formula  symmetry  case  theory  remark  result  expt.
BeCdGe2N4  #82  -  Meep, on r2SCAN with the gap of HSE06  -  wire-grid extinction ratio at 193 nm 21.6 dB; wire-grid transmittance at 193 nm 20 %  -
Zr2La2O5Se2  #139  -  a fit to the RPA's screening (on r2SCAN's bands)  -  inverse range of the screening 1.31 Å⁻¹  -
BiBa3N  #194  -  strained cells' levels (r2SCAN, without spin-orbit coupling)  -  holes' deformation potential 1.6 eV  -
Sn2SeS  P21/m  -  r2SCAN+rVV10  -  density 5.59 g/cm³; energy above competing phases 4 meV/atom; cohesive energy 3.67 eV/atom  -
zircon-type ErPO4  -  -  a photodiode's simulation (drift-diffusion, with HSE06's gap and AMSET on r2SCAN's bands)  for evenly absorbed light, since the calculation absorbs none  photodiode bandwidth 0.58 GHz; saturation current density 174.5 A/cm²  -
Sn2TiO4  #135  -  r2SCANh  -  calculated least direct gap 1.91 eV; density 5.42 g/cm³  band gap 1.5 eV (powder, surface photovoltage spectroscopy)
Ba3Hf2O7  I4/mmm  -  r2SCAN+rVV10  -  lattice thermal conductivity in its best direction at 300 K by the Boltzmann equation in r2SCAN 5.21 W/(m K); rise in the lattice thermal conductivity in r2SCAN with dispersion forces at 300 K with one isotope of each element 0.2 %  -
Rh3In2S2  R-3m  -  DFT (PBEsol)  -  logarithmic mean energy of the phonons that couple 14.7 meV; London penetration depth without defects 79 nm; coherence length without defects 554 nm; product of λ and the phonons' mean square energy 169 meV²  -
ordered ZnTe0.75S0.25  #215  -  r2SCAN+rVV10  -  density 5.45 g/cm³; energy above competing phases 45 meV/atom; cohesive energy 2.76 eV/atom  -
Mg2ZnS3  Cc  -  r2SCAN+rVV10  -  lowest optical vibration at Γ 76 cm⁻¹; highest vibration at Γ, with the longitudinal shift 422 cm⁻¹  -
UGdLiF8  #82  -  r2SCAN+U  -  calculated band gap 1.86 eV  -
ordered CdTe0.75Se0.25  #25  -  a photodiode's simulation (drift-diffusion, with HSE06's gap and AMSET on r2SCAN's bands)  -  photodiode bandwidth 14.45 GHz; bandwidth-efficiency product 14.45 GHz; saturation current density 1042.6 A/cm²; quantum efficiency at 670 nm 100 %  -
CrHgTeO6  #149  temperature: 300  Boltzmann equation in the hybrid HSE06  without scattering by spins  mean lattice thermal conductivity in HSE06 at 300 K 5.29 W/(m K); lattice thermal conductivity in its worst direction at 300 K by the Boltzmann equation in HSE06 2.69 W/(m K); ratio of the best direction's lattice thermal conductivity to the worst's at 300 K by the Boltzmann equation in HSE06 2.94  -
ilmenite-type ZnTiO3  R-3  -  the Bethe-Salpeter equation for an X-ray absorption spectrum (on r2SCAN's bands)  -  cross-section at the first peak of the O K edge by the Bethe-Salpeter equation 1.48 Mb  -
GaGeO3  #162  -  HSE06 hybrid DFT  -  static permittivity 9.0  -
YBaLiTe3  #63  -  HSE06 hybrid DFT  -  calculated least direct gap 1.80 eV  -
Al2Fe3  #43  -  r2SCAN meta-GGA  -  largest atomic moment 2.60 μB; magnetisation 1.34 T; size of the spin polarisation at Fermi level 58 %; lead of parallel spins over the best other order 70 meV per magnetic atom  -
Zr4AsTe5  #156  -  r2SCAN+rVV10  -  energy of formation -1.09 eV per atom  -
Pt2Fe  #139  -  r2SCAN meta-GGA  -  width of the hyperbolic range of photon energy 0.00 eV; chroma C* 5; lightness L* 86; redness a* 1; yellowness b* 5; least plasma energy over polarisations 5.52 eV  -
Be2GeSiP4  I-4  -  ensemble Monte Carlo (on r2SCAN's valleys corrected by HSE06)  -  fall of the electrons' velocity between the field of its maximum and twice that field 7 %; maximum drift velocity of electrons 1.198 10⁷ cm/s; field at which electrons reach 90% of their maximum velocity 28 kV/cm; electron mobility along the field by Monte Carlo 1100 cm²/(V s); mean energy of electrons at 100 kV/cm 0.287 eV; mean velocity of electrons over their first 50 nm at 100 kV/cm 1.47 10⁷ cm/s  -
Tc2Zr3Mg  #123  -  r2SCAN, with independent particles  -  film's extinction coefficient k at 193 nm 2.49; film's refractive index n at 193 nm 1.06; thickness for an optical density of 3 at 193 nm 45 nm  -
Bi3In2Rb3  #63  -  r2SCAN+rVV10  -  bulk modulus 19 GPa  -
Bi2OS2  #129  temperature: 300, mass of: S, mass: 79.0  Boltzmann equation in r2SCAN+rVV10, with S's mass set to 79  -  share of the lattice thermal conductivity that is tunnelling between modes at 300 K by the Boltzmann equation in r2SCAN, with one element's mass changed 9.69 %; share of the heat-carrying phonons' scattering that is by four-phonon collisions at 300 K by the Boltzmann equation in r2SCAN, with one element's mass changed 11.0 %; free path beyond which half of the heat is carried at 300 K by the Boltzmann equation in r2SCAN, with one element's mass changed 6.9 nm; lattice thermal conductivity along a at 300 K by the Boltzmann equation in r2SCAN, with one element's mass changed 3.16 W/(m K); lattice thermal conductivity along b at 300 K by the Boltzmann equation in r2SCAN, with one element's mass changed 3.16 W/(m K); lattice thermal conductivity along c at 300 K by the Boltzmann equation in r2SCAN, with one element's mass changed 0.78 W/(m K)  -
PrGeSi  Imma  -  r2SCAN, from the optical spectrum  -  plasma energy of the free electrons 5.11 eV  -